How well do first-principles methods describe Hf2InC MAX phase (P63/mmc)?

Band gap: calculated: PBEsol 0.00 eV; MS0 0.00 eV; LDA 0.00 eV; r2SCAN+rVV10 0.00 eV; SOGGA 0.00 eV; PBE 0.00 eV; SCAN 0.00 eV; r²SCAN 0.00 eV; OFR2 0.00 eV; r2SCAN+SOC 0.00 eV; TPSS 0.00 eV; vdW-DF-cx 0.00 eV; revPBE 0.00 eV; HSE06 0.00 eV | lab: 0 eV (211 MAX phase, a metal, no gap)
Density: calculated: r2SCAN+rVV10 11.54 g/cm³; PBEsol 11.66 g/cm³; r²SCAN 11.42 g/cm³; PBE 11.26 g/cm³ | lab: 11.57 g/cm³ (theoretical density from lattice parameters)
Debye temperature: calculated: PBE 362 K; vdW-DF3-opt2 367 K; r2SCANh 386 K; HSE06 383 K; B3LYP 368 K; r²SCAN 376 K; HSE06+D3 397 K; r2SCAN+D4 378 K; LDA 378 K; AM05 375 K; rev-vdW-DF2 366 K; BLYP 340 K; PBE0 392 K; PBEsol 373 K | lab: 330 K (211 MAX phase, calorimetric)
Resistivity at 300 K: calculated: the Boltzmann equation for a metal (on r2SCAN's electron-phonon coupling, with PBEsol's spin-orbit correction) 12.99 μΩ cm; PBEsol + spin-orbit coupling 12 μΩ cm; PBEsol 12.24 μΩ cm; r²SCAN 12.44 μΩ cm | lab: 19 μΩ cm (300 K); 55 μΩ cm (211 MAX phase, 300 K); 20 μΩ cm (polycrystal, 295 K)
Lattice constant c: calculated: rVV10 14.91 Å; PBE0 14.81 Å; r2SCAN+D3 14.72 Å; r2SCAN+D4 14.75 Å; BEEF-vdW 14.91 Å; RPBE 15 Å; PBE 14.89 Å; PBEsol 14.7 Å; r2SCAN+rVV10 14.73 Å; LDA 14.55 Å; optB88-vdW 14.79 Å; r2SCAN0 14.75 Å; HSE06 14.82 Å; LAK 15.02 Å | lab: 14.723 Å (powder); 14.73 Å (Cr2AlC type); 14.74 Å (powder, X-ray diffraction)
Lattice constant a: calculated: HSE06 3.317 Å; r2SCANh 3.314 Å; r²SCAN 3.31 Å; PBE+D3 3.298 Å; vdW-DF2 3.395 Å; revPBE 3.343 Å; LDA 3.262 Å; PBEsol 3.289 Å; PBE0 3.316 Å; PBE 3.327 Å; LAK 3.344 Å; vdW-DF-cx 3.296 Å; HSE06+D3 3.277 Å; revPBE+D3 3.291 Å | lab: 3.3 Å (MAX phase)